Calculated properties

AlB2P3 (space group P3m1), -1.5% uniaxial strain along [0001] by HSE06 hybrid DFT => cell volume per atom 14 Å³ per atom
LaRu (space group P63/mmc) by MS-PBEl => cell volume per atom 25 Å³ per atom
Ti2Co (space group I4/mcm) by r2SCAN meta-GGA => cell volume per atom 15 Å³ per atom [observed: Ti2Co (Fd-3m): volume = 12.70 Å³/atom (diffraction)]
La4Hg3Zn (space group P4/mmm), at 8 GPa by MS-PBEl => cell volume per atom 25 Å³ per atom
Pb2GeSi9 (space group P3m1) by rev-vdW-DF2 => cell volume per atom 23 Å³ per atom
TiNbGe4 (space group F222) by r2SCAN meta-GGA => cell volume per atom 16 Å³ per atom
Cs2BaSrBi2 (space group P-4m2) by BLYP => cell volume per atom 57 Å³ per atom
CuScAl4O8 (space group R3m) by HSEsol => cell volume per atom 10 Å³ per atom
NaHfS2 (space group R-3m) by r2SCAN meta-GGA => cell volume per atom 19 Å³ per atom
AgSn2 (space group Fm-3m) by OFR2 => cell volume per atom 25 Å³ per atom
TiRuAl2 (space group F-43m), at 4 GPa by PET-OMat-S (machine-learned potential) => cell volume per atom 14 Å³ per atom
CuCdHgAs2O8 (space group P1) by HSE06 hybrid DFT => cell volume per atom 14 Å³ per atom
ZrTi3Si4 (space group Cm) by MACE-MPA-0 (machine-learned potential) => cell volume per atom 16 Å³ per atom
L12 PtPd3 (space group Pm-3m) by DFT (PBEsol) => cell volume per atom 15 Å³ per atom
chalcopyrite MgSnAs2 by HSE06 hybrid DFT => cell volume per atom 28 Å³ per atom
TaWN2 (space group Pmc21) by PET-OMAD-S (machine-learned potential) => cell volume per atom 12 Å³ per atom
Ga4N3As (space group P3m1), -3% uniaxial strain along [1-100] by HSE06 hybrid DFT => cell volume per atom 14 Å³ per atom
NbAl5 (space group P6322) by DFT (PBEsol) => cell volume per atom 16 Å³ per atom
B3 BeTe, -1.5% uniaxial strain along [110] by r2SCAN meta-GGA => cell volume per atom 22 Å³ per atom
BaCdBiF (space group P4/nmm) by DFT (PBEsol) => cell volume per atom 26 Å³ per atom
HfAg5 (space group P4/mmm) by vdW-DF3-opt1 => cell volume per atom 17 Å³ per atom
BaLa2Zn3 (space group P4/mmm) by DFT (PBEsol) => cell volume per atom 27 Å³ per atom
Si2SnGe (space group Cc) by PET-OMAD-S (machine-learned potential) => cell volume per atom 24 Å³ per atom
InGaN2 (space group P-4m2), at 20 GPa by DFT (PBEsol) => cell volume per atom 12 Å³ per atom
GeSiC (space group P3m1), -1% uniaxial strain along [0001] by r2SCAN meta-GGA => cell volume per atom 14 Å³ per atom
wurtzite CdO (space group P63mc), +4.5% biaxial strain in the (10-10) plane by r2SCAN+D4 => cell volume per atom 16 Å³ per atom [observed: unstrained CdO (Fm-3m): volume = 12.94 Å³/atom (diffraction)]
Y3CuSi2Al3 (space group P-62m) by HSE06 hybrid DFT => cell volume per atom 19 Å³ per atom
Mg2OS (space group Pmmn) by PET-OMat-S (machine-learned potential) => cell volume per atom 14 Å³ per atom
eta-AuSn4 (space group Ccce), -1.6% uniaxial strain along [001] by HSE06 hybrid DFT => cell volume per atom 25 Å³ per atom [observed: unstrained AuSn4 (Aea2): volume = 24.84 Å³/atom (diffraction)]
Sc2Zr2Ag (space group I4/mmm) by r2SCAN meta-GGA => cell volume per atom 22 Å³ per atom
VAu5 (space group P2/m), +1.5% biaxial strain in the (001) plane by HSEsol => cell volume per atom 17 Å³ per atom
BaScCuTe3 (space group Cmcm) by DFT (PBEsol) => cell volume per atom 28 Å³ per atom